* Li2In2GeSe6 (Cc, no. 9): BLYP calculated band gap 1.09 eV; vs lab value: band gap 2.3 eV
* MoPt2-type VPt2: B3LYP lattice parameter along the a axis 2.787 angstrom, cell parameter along the b axis 3.871 angstrom, cell length c 8.595 angstrom; vs lab value: a = 2.724, b = 8.302 Å (X-ray powder diffraction, on the paper's own axes)
* ferrous orthotitanate (Fe2TiO4) (Imma, no. 74): B3LYP magnetic moment 0.00 Bohr magnetons per atom; vs lab value: Fe2TiO4 (ulvöspinel, Fd-3m): saturation moment per atom 0.029 μB (in a saturating field, approximate; weak net moment of a nominal antiferromagnet)
* Yb2Ti2O7 (Fd-3m): RPBE effective isotropic shear modulus μ 85.5 GPa, Young's modulus of a randomly oriented polycrystal 217 GPa, orientation-averaged Poisson's ratio 0.271, elastic modulus C11 289 GPa, elastic modulus C12 92.6 GPa, elastic modulus C13 92.6 GPa